According to PBE, CoMo4Ni in R-3m (external pressure of 6 GPa) has a cell volume per atom of 15.0 A^3/atom. At the PBE level, YCr4Fe8 in I4/mmm shows a cell volume per atom of 12.4 A^3/atom. At the SevenNet-0 (machine-learned potential) level, As2In8P3Sb3 in Pm (biaxially strained by -3% in the (100) plane) shows a cell volume per atom of 29.9 A^3/atom. At the PBEsol level, CuInF4 in C2/m (-2.4% biaxial strain in the (001) plane) shows a strain energy per atom of 3.804 meV atom⁻¹ and a mean in-plane normal stress in the tension-positive convention of -1.552 GPa. According to PBEsol, B2 BeNi (biaxially strained by +0.8% in the (001) plane) (remark: without LO-TO splitting) has a highest phonon wavenumber at q = 0 (without LO–TO splitting) of 498 1/cm. According to r2SCAN, Al3W in I4/mmm has a DOS within ~0.2 eV of EF of 0.596 states/eV per atom and a Fermi velocity averaged over the Fermi surface of 4.340 10⁵ m/s. According to PBE, MoPt in Pm-3m has a DOS within ~0.2 eV of EF of 1.718 states/eV per atom. At the PBEsol level, FeP in P63/mmc shows a DOS within ~0.2 eV of EF of 0.862 states/eV per atom and a Fermi velocity averaged over the Fermi surface of 3.150 10⁵ m/s. At the RPBE level, LaO8Si2Ta in I-4 (remark: doubtful: it includes the strain energy of another functional's geometry) shows an E_form of -2.68 eV atom⁻¹. According to PET-MAD-S 1.6 (machine-learned potential), Ni2Ag3Cu2Ga in Pmmm (at 3 GPa) has a cell volume per atom of 13.4 A^3/atom. At the SevenNet-l3i5 (machine-learned potential) level, β-N4Sn3 shows a K0 of 105 GPa. In the lab, N4Sn3 (γ, spinel, Fd-3m) shows a bulk modulus of 149 GPa (equation of state). At the PBE+U level, KLiMnO2 in C2/m shows a cell volume per atom of 14.1 A^3/atom. At the PBE+D3(BJ) level, Al2AsSb in R3m shows an E_form of -0.21 eV atom⁻¹. At the PBEsol level, alpha-cristobalite GeO2 in P41212 shows a calculated direct band gap of 3.199 eV. Measurements on GeO2 (rutile, P42/mnm) find a band gap of 4.68 eV (10 K, optical absorption). According to mBJ, O6Pb2SnTi in P4mm has an electron effective mass m* of 0.52 m_0. At the PET-OMat-S (machine-learned potential) level, Ir4Mo2NbSi4Ta in Pm (-2.4% (001) biaxial strain, out-of-plane dimension fixed) shows a strain energy per atom of 31.12 meV atom⁻¹ and a mean in-plane normal stress in the tension-positive convention of -15.06 GPa.